Computed values

* Mo₁₅CdMg₈O₃₂ (Cm): r2SCAN+U shear modulus 45 GPa, Young's modulus E 124 GPa
* Co₃Ge₂ (Pnma): DFT (PBEsol) shear modulus 84 GPa, Young's modulus E 221 GPa
* osmium monosilicide (Pm3̄m): r2SCAN meta-GGA shear modulus 142 GPa, Young's modulus E 371 GPa
* W₄TaRbS₁₀ (Amm2): r2SCAN+rVV10 shear modulus 24 GPa, Young's modulus E 60 GPa
* zirconium(IV) nitride (C2/c): r2SCAN meta-GGA shear modulus 88 GPa, Young's modulus E 229 GPa [measured: Zr3N4 (Pnma): Young's modulus 171.5 GPa (film, mean of five paired hardness and modulus readings)]
* TiLaLiO₄ (P4/nmm): r2SCAN meta-GGA shear modulus 60 GPa, Young's modulus E 155 GPa
* aluminum monosulfide (P6₃/mmc): r2SCAN+D4 shear modulus 20 GPa, Young's modulus E 51 GPa
* SrSiN₂ (I4̄2d): r2SCAN meta-GGA shear modulus 77 GPa, Young's modulus E 195 GPa
* Ta₆MgO₁₆ (Pm): r2SCAN meta-GGA shear modulus 88 GPa, Young's modulus E 236 GPa
* HfTi2TaVC5 (Cm): r2SCAN meta-GGA shear modulus 205 GPa, Young's modulus E 490 GPa
* Al₄NiFe₃ (P4/mmm): r2SCAN meta-GGA shear modulus 96 GPa, Young's modulus E 230 GPa
* KBa3Cu3P3 (R3m): r2SCAN+rVV10 shear modulus 12 GPa, Young's modulus E 31 GPa
* AuRuNb (Pmma): r2SCAN meta-GGA shear modulus 51 GPa, Young's modulus E 140 GPa
* InHgNi₆ (P6̄m2): r2SCAN+rVV10 shear modulus 55 GPa, Young's modulus E 150 GPa
* HfIn₂MgSe₄ (P2/m): r2SCAN+rVV10 shear modulus 26 GPa, Young's modulus E 67 GPa
* Pb₂PoO₆ (P3̄1m): r2SCAN meta-GGA shear modulus 59 GPa, Young's modulus E 157 GPa